formula; space group; system; observed; functional; remark; result
clinocervantite (antimony tetroxide); -; -; volume 12.66 Å³/atom (diffraction); PET-MAD-S 1.6 (machine-learned potential); -; atomic volume 12.9 Å³ per atom
tetragonal lanthanum aluminate; #140; -; LaAlO3 (Pm-3m): volume 11.08 Å³/atom (diffraction); PET-OMat-S (machine-learned potential); -; atomic volume 11.1 Å³ per atom
hexagonal Cs2Zn3N2Se; #191; -; -; DFT-PBE; -; hole eff. mass (directional harmonic avg.) 0.592 m_0
rhombohedral MgS2; #166; initial symmetry R-3m; -; DFT-PBE; doubtful; static k value 9.3
AlVTe4; -; two-dimensional structure; -; DFT-PBEsol; -; E_form -0.22 eV per atom
3R-tungsten disulfide; -; -; smallest direct gap 2.06 eV (3R, 77 K, A exciton transition energy, exciton binding not added); GFN1-xTB (tight binding); -; calculated direct band gap 2.160 eV
cubic sodium tantalate; #221; under +1.5% shear between [110] and [001]; unstrained NaTaO3 (orthorhombic perovskite, Pnma): band gap 4.0 eV; PBE0@PBE; -; calculated energy gap 4.78 eV
In2PSb; P3m1; on the lattice of In2AsSb; -; DFT-PBE; -; calculated energy gap 0.00 eV
orthorhombic Mn5CoSiAs3; #36; -; -; DFT-PBE; -; "unit-cell parameter a 3.621 Å; b-axis length 12.29 Å; c-axis lattice parameter 12.06 Å"
TiTaNb2Co8; R3m; -; -; MACE-MPA-0 (machine-learned potential); -; "Hill-averaged shear modulus G_H 72.34 GPa; E_VRH 195.7 GPa; second-order elastic constant C11 321.3 GPa; second-order elastic constant C12 172.9 GPa; second-order elastic constant C13 167.4 GPa; second-order elastic constant C33 333.5 GPa"
monoclinic YSc2In2N5; #8; -1% isotropic strain within the (001) plane; -; DFT-PBE; -; "longest N–X distance (X = first-shell neighbor) 2.496 Å; strain component in the direction normal to (001) 0.812 %"
orthorhombic SiCN2H5BrCl2; #25; at 0.5 GPa; -; rev-vdW-DF2; -; hole eff. mass (directional harmonic avg.) 0.223 m_0